DFT results

r2SCAN predicts that rhombohedral Ba₄IrO₆ in R-3c, no. 167 has a maximum magnetic moment on an individual atom of 0.46 μ_B, a μ_0M_s of 0.00 T and a FM stabilisation energy against the most favourable competing order of -3 meV per magnetic atom.

r²SCAN+rVV10 gives trigonal CsV₂Br₆ in P-31m, no. 162 (remark: the magnetic order is undecided) a maximum magnetic moment on an individual atom of 2.22 μ_B, a μ_0M_s of 0.19 T and a FM stabilisation energy against the most favourable competing order of 0.0 meV per magnetic atom.

r2SCAN gives tetragonal ZnNi₂O₄ in I4₁/a, no. 88 a maximum magnetic moment on an individual atom of 0.86 μ_B, a μ_0M_s of 0.34 T and a FM stabilisation energy against the most favourable competing order of 5 meV per magnetic atom.

r2SCAN predicts that trigonal FeVTe₂ in P-3m1, no. 164 has a maximum magnetic moment on an individual atom of 3.28 μ_B, a μ_0M_s of 0.00 T, an absolute DOS spin polarization at EF of 0.00 % and a FM stabilisation energy against the most favourable competing order of -96 meV per magnetic atom.

r²SCAN+U predicts that monoclinic Zn₂NiSeO₆ in C2/c, no. 15 (remark: the magnetic order is undecided) has a maximum magnetic moment on an individual atom of 1.68 μ_B, a μ_0M_s of 0.22 T and a FM stabilisation energy against the most favourable competing order of 0.0 meV per magnetic atom.

r²SCAN+rVV10 gives monoclinic Sc₂CoAgSn₂ in P2₁/m, no. 11 (remark: the magnetic order is undecided) a maximum magnetic moment on an individual atom of 1.43 μ_B, a μ_0M_s of 0.00 T, an absolute DOS spin polarization at EF of 0.00 % and a FM stabilisation energy against the most favourable competing order of -3 meV per magnetic atom.

r2SCAN gives orthorhombic ZrCoZn in Cmcm, no. 63 (remark: the magnetic order is undecided) a maximum magnetic moment on an individual atom of 0.47 μ_B, a μ_0M_s of 0.00 T, an absolute DOS spin polarization at EF of 0.00 % and a FM stabilisation energy against the most favourable competing order of -1 meV per magnetic atom.

r2SCAN predicts that monoclinic La₄CoSi₅O₁₈ in Pm, no. 6 (remark: the magnetic order is undecided) has a maximum magnetic moment on an individual atom of 2.98 μ_B, a μ_0M_s of 0.14 T and a FM stabilisation energy against the most favourable competing order of -1 meV per magnetic atom.

r²SCAN+U+rVV10 predicts that magnesiochromite (magnesium chromite) has a maximum magnetic moment on an individual atom of 2.44 μ_B, a μ_0M_s of 0.00 T and a FM stabilisation energy against the most favourable competing order of -28 meV per magnetic atom. Measurements on it find an ordered moment of 2.63 μB (for Cr, 4.2 K).

r²SCAN+U+rVV10 gives rhombohedral Ni(OH)F in R3m, no. 160 (remark: the magnetic order is undecided) a maximum magnetic moment on an individual atom of 1.71 μ_B, a μ_0M_s of 0.00 T and a FM stabilisation energy against the most favourable competing order of 0.0 meV per magnetic atom.

PBEsol gives tetragonal LaMnSi in P4/nmm, no. 129 a maximum magnetic moment on an individual atom of 1.75 μ_B, a μ_0M_s of 0.35 T, an absolute DOS spin polarization at EF of 71 % and a FM stabilisation energy against the most favourable competing order of 11 meV per magnetic atom. Measurements on it find an ordered moment of 3.27 μB (powder, for Mn, 1.4 K, neutron diffraction) and a saturation moment per atom of 0.08 μB (PbFCl type).

r²SCAN+rVV10 predicts that CrSnS3 in R-3 (remark: the magnetic order is undecided) has a maximum magnetic moment on an individual atom of 2.75 μ_B, a μ_0M_s of 0.00 T and a FM stabilisation energy against the most favourable competing order of 0.0 meV per magnetic atom.

r2SCAN predicts that cubic Mn₇Fe in Im-3m, no. 229 has a maximum magnetic moment on an individual atom of 3.61 μ_B, a μ_0M_s of 0.52 T, an absolute DOS spin polarization at EF of 32 % and a FM stabilisation energy against the most favourable competing order of -221 meV per magnetic atom.

r2SCAN gives monoclinic Sr₅FeMo₄O₁₅ in C2/m, no. 12 (remark: the magnetic order is undecided) a maximum magnetic moment on an individual atom of 3.73 μ_B, a μ_0M_s of 0.00 T, an absolute DOS spin polarization at EF of 0.00 % and a FM stabilisation energy against the most favourable competing order of -32 meV per magnetic atom.

HSE06 gives monoclinic VSi₂O₆ in C2/c, no. 15 (remark: the magnetic order is undecided) a maximum magnetic moment on an individual atom of 0.75 μ_B, a μ_0M_s of 0.00 T and a FM stabilisation energy against the most favourable competing order of 0.0 meV per magnetic atom.

r2SCAN predicts that monoclinic UFeGe (remark: the magnetic order is undecided) has a maximum magnetic moment on an individual atom of 2.29 μ_B, a μ_0M_s of 0.00 T and an absolute DOS spin polarization at EF of 0.00 %.

r²SCAN+U+rVV10 predicts that trigonal Ti₂WO₆ in P-31m, no. 162 has a maximum magnetic moment on an individual atom of 0.93 μ_B, a μ_0M_s of 0.24 T and a FM stabilisation energy against the most favourable competing order of 2 meV per magnetic atom.

r²SCAN+U predicts that monoclinic Sr₁₆Co₇Nb₈SbO₄₈ in C2/m, no. 12 has a maximum magnetic moment on an individual atom of 3.05 μ_B, a μ_0M_s of 0.02 T, an absolute DOS spin polarization at EF of 100 % and a FM stabilisation energy against the most favourable competing order of -20 meV per magnetic atom.

r2SCAN gives monoclinic MnIr₂ in Cm, no. 8 a maximum magnetic moment on an individual atom of 3.70 μ_B, a μ_0M_s of 0.00 T, an absolute DOS spin polarization at EF of 0.00 % and a FM stabilisation energy against the most favourable competing order of -328 meV per magnetic atom.

r²SCAN+U gives tetragonal MgNiO₂ in I4₁/amd, no. 141 a maximum magnetic moment on an individual atom of 1.66 μ_B, a μ_0M_s of 0.00 T and a FM stabilisation energy against the most favourable competing order of -86 meV per magnetic atom.

r²SCAN+U predicts that orthorhombic Mn₁₆O₃₁S in Fmm2, no. 42 (remark: the magnetic order is undecided) has a maximum magnetic moment on an individual atom of 2.59 μ_B, a μ_0M_s of 0.15 T, an absolute DOS spin polarization at EF of 54 % and a FM stabilisation energy against the most favourable competing order of -14 meV per magnetic atom.

r2SCAN gives tetragonal UNi₂Si₂ in I4/mmm, no. 139 a maximum magnetic moment on an individual atom of 2.13 μ_B, a μ_0M_s of 0.00 T, an absolute DOS spin polarization at EF of 0.00 % and a FM stabilisation energy against the most favourable competing order of -102 meV per magnetic atom.

r2SCAN gives triclinic AuW₂₃N₄₈ in P1, no. 1 (remark: the magnetic order is undecided) a maximum magnetic moment on an individual atom of 0.60 μ_B, a μ_0M_s of 0.02 T and a FM stabilisation energy against the most favourable competing order of 1 meV per magnetic atom.

r2SCAN gives tetragonal La₈Ge₅S in I-4, no. 82 (remark: the magnetic order is undecided) a maximum magnetic moment on an individual atom of 0.08 μ_B, a μ_0M_s of 0.05 T, an absolute DOS spin polarization at EF of 35 % and a FM stabilisation energy against the most favourable competing order of 2 meV per magnetic atom.

r2SCAN predicts that T′-lanthanum cuprate has a maximum magnetic moment on an individual atom of 0.48 μ_B, a μ_0M_s of 0.00 T and a FM stabilisation energy against the most favourable competing order of -41 meV per magnetic atom. Experiment gives La2CuO4 (Cmce) an ordered moment of 0.5 μB (for Cu, neutron diffraction).

r2SCAN predicts that hexagonal GdHfB₄ in P6/mmm, no. 191 has a maximum magnetic moment on an individual atom of 7.07 μ_B, a μ_0M_s of 0.00 T, an absolute DOS spin polarization at EF of 0.00 % and a FM stabilisation energy against the most favourable competing order of -13 meV per magnetic atom.

r2SCAN gives hexagonal Lu₃Y in P6₃/mmc, no. 194 a maximum magnetic moment on an individual atom of 0.39 μ_B, a μ_0M_s of 0.23 T, an absolute DOS spin polarization at EF of 7 % and a FM stabilisation energy against the most favourable competing order of 10 meV per magnetic atom.

r2SCAN predicts that trigonal FeCo₅ in P-3m1, no. 164 has a maximum magnetic moment on an individual atom of 2.97 μ_B, a μ_0M_s of 2.17 T, an absolute DOS spin polarization at EF of 65 % and a FM stabilisation energy against the most favourable competing order of 189 meV per magnetic atom.

r2SCAN gives triclinic Sc₁₇IrMo₃O₃₆ in P1, no. 1 a maximum magnetic moment on an individual atom of 0.54 μ_B and a μ_0M_s of 0.04 T.

r²SCAN+rVV10 gives hexagonal La₆RuBi₂ in P-62m, no. 189 a maximum magnetic moment on an individual atom of 0.35 μ_B, a μ_0M_s of 0.10 T, an absolute DOS spin polarization at EF of 14 % and a FM stabilisation energy against the most favourable competing order of 23 meV per magnetic atom.

r2SCAN predicts that Fe3ZnB2 in C2/m (remark: the magnetic order is undecided) has a maximum magnetic moment on an individual atom of 2.26 μ_B, a μ_0M_s of 0.00 T, an absolute DOS spin polarization at EF of 0.00 % and a FM stabilisation energy against the most favourable competing order of -3 meV per magnetic atom.

r2SCAN gives tetragonal Hf₄CoGe in P4/mcc, no. 124 (remark: the magnetic order is undecided) a maximum magnetic moment on an individual atom of 0.11 μ_B, a μ_0M_s of 0.01 T, an absolute DOS spin polarization at EF of 3 % and a FM stabilisation energy against the most favourable competing order of 1 meV per magnetic atom.